Calculated properties

formula & space group & case & method & calculated direct band gap [eV] & observed \\
\hline
TiSnBa2O6 & Amm2, #38 & - & DFT (PBEsol) & 2.685 & - \\
anatase HfO2 & - & - & GW (G0W0@PBE) & 6.567 & HfO2 (monoclinic, P21/c): smallest direct gap = 5.61 eV (powder, 300 K, diffuse reflectance) \\
cubic perovskite ZrBaO3 & - & -1% [111] uniaxial strain & RPBE & 3.330 & unstrained ZrBaO3 (cubic perovskite, Pm-3m): smallest direct gap = 4.89 eV (UV-visible transmittance) \\
zinc-blende GaN & F-43m & +2.4% biaxial strain in the (001) plane & HSE06@PBE & 2.712 & unstrained GaN (cubic, F-43m): band gap = 3.3 eV \\